Computed values

crystal	symmetry	case	theory	result	lab value
CsLuO<sub>2</sub>	P6<sub>3</sub>/mmc	-	r2SCAN+rVV10	ρ<sub>calc</sub> 8.12 g/cm3; decomposition energy (negative if stable) -18 meV atom⁻¹; energy of cohesion 5.72 eV per atom	CsLuO2 (phase not stated): density = 7.8 g/cm³
Yb<sub>3</sub>S<sub>2</sub>F<sub>4</sub>	I4/mmm	-	DFT-PBE	largest atomic magnetic moment 0.55 μB; volume magnetization μ<sub>0M</sub> 0.14 T; absolute DOS spin polarization at E<sub>F</sub> 92 %; FM stabilisation energy against the most favourable competing order 2 meV per magnetic atom	-
LaAlGe	I4<sub>1</sub>md	-	DFT-PBE	mean atomic volume 23.7 Å³/atom	volume = 23.23 Å³/atom (diffraction)
NiFeO(PO<sub>4</sub>)	C2/c	double counting: following, kelvin: 600	PBEsol+DMFT at 600 K	magnetic-ion share of the DMFT DOS at the gap edge where that share is smaller (0 if gapless or if a wide band sets the gap) 36 %	-
YbLu<sub>2</sub>ScO<sub>6</sub>	R3	-	DFT (r2SCAN)	total magnetic moment per atom 0.10 Bohr magnetons per atom	-
CsRb4Br5	C2/m	-	r2SCAN+rVV10	total magnetic moment per atom 0.00 Bohr magnetons per atom	-
La2MoO6	I-42m	-	r2SCAN+rVV10	mean atomic volume 16.4 Å³/atom	volume = 14.85 Å³/atom (diffraction)
NbNiTe<sub>2</sub>	Pmna	-	r2SCAN+rVV10	total magnetic moment per atom 0.00 Bohr magnetons per atom	-
LaBiReO<sub>5</sub>	C2/m	NM calculation	DFT (r2SCAN)	mean atomic volume 14.8 Å³/atom	-
K2AuBi	Cmcm	-	DFT (r2SCAN)	total magnetic moment per atom 0.00 Bohr magnetons per atom	-
LiBaBi	P6<sub>3</sub>/mmc	-	DFT (r2SCAN)	ρ<sub>calc</sub> 5.82 g/cm3; decomposition energy (negative if stable) -67 meV atom⁻¹; energy of cohesion 3.00 eV per atom	-
CsLaIrH<sub>5</sub>	P4/nmm	-	DFT (r2SCAN)	enthalpy of formation -0.58 eV per atom	-
Ta3Cu2Si2	I4/mmm	-	DFT-PBE	enthalpy of formation -0.34 eV per atom	-
EuSiO<sub>3</sub>	P2<sub>1</sub>2<sub>1</sub>2<sub>1</sub>	-	DFT-PBE	largest atomic magnetic moment 6.69 μB; volume magnetization μ<sub>0M</sub> 1.11 T; FM stabilisation energy against the most favourable competing order 2 meV per magnetic atom	-
LiMnO4	Cmcm	-	DFT (r2SCAN)	ρ<sub>calc</sub> 2.93 g/cm3; decomposition energy (negative if stable) 146 meV atom⁻¹; energy of cohesion 4.20 eV per atom	-
CaGd<sub>4</sub>O<sub>4</sub>(BO<sub>3</sub>)<sub>2</sub>	P-1	-	DFT (r2SCAN)	total magnetic moment per atom 0.00 Bohr magnetons per atom	-